DFT results

* Li4Hf2TiS6 [#11], no spin: DFT-r2SCAN atomic volume 16.4 Å3/atom
* bismuth uranate (Bi2UO6) [#164]: r2SCAN+U atomic volume 13.9 Å3/atom
* CoPd5Se4 [#23]: DFT-r2SCAN ρ_calc 8.95 g cm⁻³, ΔE vs. competing phases 72 meV atom⁻¹, cohesive energy of the solid 3.78 eV/atom, electronic density of states at the Fermi level N(EF) 0.53 per eV per atom
* FeCoNi4 [#47], (031) surface: DFT-r2SCAN E_surf 2.25 J/m^2
* AcNbO4 [P2/c]: DFT-r2SCAN atomic volume 14.8 Å3/atom
* bismuth selenide (Bi2Se3) [#176]: r2SCAN+rVV10 ρ_calc 7.14 g cm⁻³, ΔE vs. competing phases 44 meV atom⁻¹, cohesive energy of the solid 3.03 eV/atom; vs experiment: Bi2Se3 (R-3m): density 7.27 g/cm³ (solid at its melting point), cohesive energy 2.62 eV per atom (heats of formation)
* ZrNbO4 [C2/c]: DFT-r2SCAN shear elastic modulus 68 GPa, elastic modulus 185 GPa
* Fe2Ru3Si [#164], double counting: fixed, bands: r2scan, kelvin: 600: r2SCAN+DMFT at 600 K with a fixed double counting magnetic-ion contribution to the states at the poorer edge of the DMFT gap (0 if there is no gap or a wide band sets it) 0.00 %, DMFT average long-lived local moment per Fe atom 2.48 Bohr magnetons
* Ni4Pd3Cu [P4mm]: DFT-r2SCAN ρ_calc 10.34 g cm⁻³, ΔE vs. competing phases 60 meV atom⁻¹, cohesive energy of the solid 4.33 eV/atom, electronic density of states at the Fermi level N(EF) 0.83 per eV per atom
* ZrNbSi2 [#59]: DFT-r2SCAN enthalpy of formation -0.77 eV/atom
* CoIrO3 [#31]: r2SCAN+U maximum on-site magnetic moment 2.44 Bohr magnetons, μ_0M_s 0.00 T, abs(P(EF)) 0.00 %, FM stabilisation energy against the most favourable competing order -88 meV per magnetic atom
* ZrMn2FeRh4Ga2 [C2/m]: DFT-r2SCAN shear elastic modulus 53 GPa, elastic modulus 144 GPa
* AlPO4 [Imma], (011) surface: DFT-r2SCAN E_surf 0.46 J/m^2
* Hg2ZnSe2Br2 [C2]: DFT-r2SCAN ρ_calc 6.04 g cm⁻³, ΔE vs. competing phases 48 meV atom⁻¹, cohesive energy of the solid 2.01 eV/atom
* MnAlZrO5 [#9]: r2SCAN+U atomic volume 10.8 Å3/atom
* MoGa2Si [#63]: DFT-r2SCAN ρ_calc 6.89 g cm⁻³, ΔE vs. competing phases 52 meV atom⁻¹, cohesive energy of the solid 4.23 eV/atom, electronic density of states at the Fermi level N(EF) 0.21 per eV per atom
* cesium iron pyrophosphate (CsFeP2O7) [#14]: r2SCAN+U shear elastic modulus 41 GPa, elastic modulus 100 GPa
* Ag2GaAlO4 [R-3m]: DFT-r2SCAN atomic volume 10.8 Å3/atom
* Ni3Pd5Cu4 [P4/mmm]: DFT-PBEsol (remark: the magnetic order is undecided) maximum on-site magnetic moment 0.76 Bohr magnetons, μ_0M_s 0.00 T, abs(P(EF)) 0.00 %, FM stabilisation energy against the most favourable competing order -1 meV per magnetic atom
* Zr6MnRu3Al2O2 [#166], double counting: fixed, bands: pbesol, kelvin: 600: PBEsol+DMFT at 600 K with a fixed double counting magnetic-ion contribution to the states at the poorer edge of the DMFT gap (0 if there is no gap or a wide band sets it) 0.00 %
* TaVO3F4 [#6]: derived from r2SCAN and from the RPA on formation and cohesion (on r2SCAN's orbitals) unsigned error in the DFT E_form relative to RPA 0.21 eV/atom
* Ba2SmMgN3 [#12]: DFT-r2SCAN ρ_calc 5.58 g cm⁻³, ΔE vs. competing phases 73 meV atom⁻¹
* MgZn2Se3 [Imm2], light: 450, lifetime: 1, gap: HSE06, bands: semilocal: AMSET (on r2SCAN's bands) μn in the cell 296.2 cm2/V·s, hole mobility in the cell 31.1 cm2/V·s
* MoRh7 [P-6m2]: DFT-r2SCAN theoretical band gap 0.00 eV
* Fe5SiB2 [#140]: PBEsol+DMFT at 600 K with a fixed double counting, paramagnetic paramagnetic DMFT band gap 0.0 eV, DMFT mass enhancement 1/Z 2.56, coefficient of the T-linear electronic heat capacity per formula unit in DMFT 93.7 mJ/(mol K²), largest instantaneous local magnetic moment along one axis from DMFT 2.03 Bohr magnetons, maximum persistent local moment μ_loc (one Cartesian component, paramagnetic DMFT) 1.16 Bohr magnetons; vs experiment: band gap 0 eV (metallic, no gap)
* Li4SrLa3V6O18 [#123]: DFT-r2SCAN (remark: the magnetic order is undecided) magnetic moment 0.00 μB per atom
* manganese(II) oxide (MnO) [#119], transition: Néel: HSE06 fit to orders MFA antiferromagnetic ordering temperature T_N by total-energy mapping with the HSE06 hybrid functional 466 K, paramagnetic Curie temperature θp by energy-mapping analysis with HSE06 -1264 K, magnon bandwidth from HSE06 energy mapping 86 meV, spin-wave velocity (HSE06, total-energy mapping) 29.8 km/s; vs experiment: MnO (fcc, Fm-3m): Curie-Weiss temperature -610 K
* Y4Zr3O12 [#2]: the RPA on formation and cohesion (on r2SCAN's orbitals) (remark: from hcp Zr) formation energy in the random phase approximation -3.85 eV/atom
* PtGe3 [#12]: DFT-r2SCAN ρ_calc 8.77 g cm⁻³, ΔE vs. competing phases 43 meV atom⁻¹, cohesive energy of the solid 4.54 eV/atom, electronic density of states at the Fermi level N(EF) 0.14 per eV per atom
* Au2ZrOSe4 [P21/m]: r2SCAN+rVV10 atomic volume 22.9 Å3/atom
* MoMn [Fd-3m], (210) surface: DFT-r2SCAN E_surf 2.52 J/m^2
* NiTh3SiO5 [#129]: DFT-r2SCAN enthalpy of formation -3.31 eV/atom